* orthorhombic AlScZr2 (space group Pmm2): SevenNet-l3i5 (machine-learned potential) (remark: doubtful: it relaxed to a cell whose proportions differ from the given one's by over 8%; without LO-TO splitting) highest zone-center phonon 239 cm⁻¹
* cubic CoZnSb (space group F-43m): HSE06 (remark: without LO-TO splitting) highest zone-center phonon 229 cm⁻¹
* GaAl3P2Sb2 (space group P-4m2), +2% uniaxial strain along [001]: r²SCAN (remark: without LO-TO splitting) highest zone-center phonon 406 cm⁻¹
* FeAuF6 (space group R-3), -0.8% biaxial strain in the (10-10) plane: HSE06 (remark: without LO-TO splitting) highest zone-center phonon 591 cm⁻¹
* orthorhombic ZrGeO4 (zirconium germanate) (space group Cmmm): GGA-PBEsol (remark: without LO-TO splitting) highest zone-center phonon 781 cm⁻¹; vs measured: ZrGeO4 (I41/a): highest zone-centre phonon 802 cm⁻¹ (powder, Raman spectroscopy)
* hexagonal CuAlS2 (copper aluminum disulfide) (space group P6_3/mmc), +2.4% axial strain in the [11-20] direction: GGA-PBEsol (remark: without LO-TO splitting) highest zone-center phonon 491 cm⁻¹; vs measured: unstrained CuAlS2 (I-42d): highest zone-centre phonon 446 cm⁻¹ (single crystal, 300 K, Raman scattering)
* monoclinic SnPbGe3Si3 (space group Pm), -0.8% equibiaxial strain in (001): GGA-PBEsol (remark: without LO-TO splitting) highest zone-center phonon 357 cm⁻¹
* tetragonal YHfZr2 (space group P4/mmm): HSE06 (remark: without LO-TO splitting) highest zone-center phonon 151 cm⁻¹
* In6AsSb5 (space group Pmm2): PET-MAD-S 1.6 (machine-learned potential) (remark: without LO-TO splitting) highest zone-center phonon 205 cm⁻¹
* TaNb4Mo (space group Cmmm), +2% uniaxial strain along [100], other dimensions held: GGA-PBEsol (remark: without LO-TO splitting) highest zone-center phonon 226 cm⁻¹
* rhombohedral Mg2CdZn2Se5 (space group R3m): r²SCAN (remark: without LO-TO splitting) highest zone-center phonon 329 cm⁻¹
* tetragonal Ag2AlSn (space group P4/mmm): LDA (remark: without LO-TO splitting) highest zone-center phonon 201 cm⁻¹
* monoclinic Sr6SeTe5 (space group C2/m): r²SCAN (remark: without LO-TO splitting) highest zone-center phonon 152 cm⁻¹
* tetragonal Rb2ZnGeTe4 (space group I-42m): HSE06 (remark: without LO-TO splitting) highest zone-center phonon 240 cm⁻¹
* monoclinic BaSr2Tl3S3Cl3 (space group Cm), -2% equibiaxial strain in (001): GGA-PBEsol (remark: without LO-TO splitting) highest zone-center phonon 228 cm⁻¹
* cubic BaWF6 (space group Fm-3m), -2% axial strain in the [001] direction: SevenNet-l3i5 (machine-learned potential) (remark: without LO-TO splitting) highest zone-center phonon 613 cm⁻¹